First-principles data

We ran MACE-MPA-0 (machine-learned potential) on RhCoPt2 in R-3m and found that its energy of formation is -0.02 eV/atom. When Rb2SiS3 in C2/m is calculated with LDA, the theoretical widest gap near the Fermi level is 2.525 eV and the theoretical gap between filled and empty levels is 2.525 eV. When ordered In0.125Ga0.375Al0.5Sb0.875As0.125 in P1 is calculated with PET-OMAD-S (machine-learned potential), the volume is 28.7 Å³/atom. We ran PBEsol on the (1 0 0) KGdTe4 surface in P4/nbm (t_film = 6.7 Å) and found that its largest spin moment on one atom is 6.968 μB. When Ta2VIr3Rh3Co3 in P-1 is calculated with r²SCAN, the volume is 13.4 Å³/atom. We ran PBEsol on LiMgCl2Br in P21/m (remark: doubtful) and found that its hole mass (harmonic mean over directions) is 1.458 m_e. When Y3RhNi in P21/m is calculated with LDA, the density of states within about 0.2 eV of the Fermi level is 0.813 states/eV per atom. We ran r²SCAN on the (010) surface of VHf2NbC4 in C2/m (7.9 Å film) and found that its work function is 3.56 eV. When a neutral S vacancy defect (Vac_{S}) (site 2 of 5) in ordered MgPb2S2.5Se0.5 in Pmm2 (24-atom supercell) is calculated with LDA, the theoretical gap between filled and empty levels is 0.188 eV. We ran PET-OMat-S (machine-learned potential) on Sc2Pd2Ge in C2/c (remark: without LO-TO splitting) and found that its top optical phonon is 228 cm-1. We ran PBEsol on a Hf-on-Ta substitution (Hf_{Ta}) in Ta2Nb2MoP5 in P-6m2 (sublattice concentration 1/6) and found that its density of states within about 0.4 eV of the Fermi level is 0.289 states/eV per atom. We ran r²SCAN on a Zn-on-In substitution (Zn_{In}) in Sc4InSe6 in P21/m (sublattice concentration 1/4) and found that its density of states within about 0.4 eV of the Fermi level is 0.336 states/eV per atom. We ran r2SCAN+rVV10 on the (1 1 0) MoMnAs surface in F-43m (t_film = 5.9 Å) (remark: doubtful: it includes the strain energy of another functional's geometry) and found that its surface energy is 2.15 J/m2. When Sr2ZrO4 in Pbam is calculated with HSE06, the lattice constant a is 6.036 Å, the lattice constant b is 10.26 Å, the lattice constant c is 3.370 Å, the density is 5.257 g/cm³, the mean distance to the nearest neighbour is 2.214 Å and the shortest distance between two atoms is 2.062 Å. We ran PBEsol on an In-on-Ir substitution (In_{Ir}) in Zr3IrRhAuZn3 in P3 (sublattice concentration 1/6) and found that its density of states within about 0.4 eV of the Fermi level is 0.583 states/eV per atom. When the (1 1 0) CaCuO2 surface in Cmmm (t_film = 18.9 Å) is calculated with HISS, the work function is 6.63 eV. When Ba2CN2I2 in C2/m is calculated with PBEsol, the hole mass (harmonic mean over directions) is 1.141 m_e, the shear modulus (Hill average) is 9.07 GPa, the Young's modulus (Hill average) is 24.75 GPa, the Poisson's ratio (Hill average) is 0.364 and the longitudinal speed of sound in a polycrystal is 3.006 km/s. We ran PBEsol on a Ga-on-Sn substitution (Ga_{Sn}) in Hf4SnC2Bi in P-6m2 (sublattice concentration 1/4) and found that its density of states within about 0.4 eV of the Fermi level is 0.385 states/eV per atom. When Ba2PtAl in R3m is calculated with r²SCAN, the energy of formation is -0.67 eV/atom. When the (1 0 0) Rh3Pd surface in I4/mmm (t_film = 7.6 Å) is calculated with MACE-MPA-0 (machine-learned potential), the surface energy is 2.05 J/m2. We ran PET-OMat-S (machine-learned potential) on the (001) surface of Ti2Ta2Zn in Fmmm (11.0 Å film) and found that its surface energy is 2.14 J/m2. When a neutral Se vacancy defect (Vac_{Se}) (next to 2 Mg and 2 Mn) in Mg2MnSe3 in Cm (30-atom supercell, referenced to the pure elements) is calculated with PBEsol (remark: not the ground state; doubtful: it relaxed to a cell whose proportions differ from the given one's by over 8%), the defect formation energy is 3.83 eV. When the (0 0 1) SrPo surface in Fm-3m (t_film = 10.1 Å) is calculated with r2SCAN+SOC, the theoretical band gap is 1.50 eV. We ran PBEsol on Ti4C3Bi in R-3m (remark: doubtful: the cell is unstable against strain in DFT) and found that its elastic constant C11 is 335.4 GPa, its elastic constant C12 is 124.7 GPa, its elastic constant C13 is 79.47 GPa, its elastic constant C33 is 222.9 GPa and its elastic constant C44 is -75.69 GPa. When a neutral Pt vacancy defect (Vac_{Pt}) in Ta4Pt in I4/m (25-atom supercell) is calculated with HSE06, the density of states within about 0.4 eV of the Fermi level is 0.607 states/eV per atom. We ran HSE06 on Nb3WSi2C6 in P3m1 and found that its density of states within about 0.4 eV of the Fermi level is 0.316 states/eV per atom. We ran optPBE-vdW on an As-on-Se substitution (As_{Se}) (site 2 of 3) in Cd2Zn4S3Se3 in Pmm2 (sublattice concentration 1/6) and found that its substitution energy is 1.89 eV. We ran SCAN+rVV10 on KMnF3 in I4/mcm and found that its largest spin moment on one atom is 4.563 μB. As measured, KMnF3 (Pnma) has an ordered moment of 4.8 μB (for Mn, 10 K, neutron powder diffraction). We ran HSE06 on a neutral Te-on-Ag antisite in Cs5AgO2Te in P4/mmm (36-atom cell) and found that its theoretical widest gap near the Fermi level is 1.097 eV, its theoretical gap between filled and empty levels is 1.025 eV, its net spin moment of the cell is 1 μB and its largest spin moment on one atom is 0.265 μB. We ran PET-OMat-S (machine-learned potential) on Ti3AsSe3 in P63/m and found that its energy of formation is -1.13 eV/atom. We ran r2SCAN+D3(BJ)-ATM on the (1 1 0) CuGe3As4 surface in Pmn21 (t_film = 10.4 Å) and found that its ionization energy is 4.82 eV. When the (010) surface of AgCd2GaSe4 in Cm (10.4 Å film) is calculated with HSE06, the theoretical band gap is 1.87 eV. As measured, bulk AgCd2GaSe4 (Pmn21) has a band gap of 1.7 eV (293 K, optical absorption edge).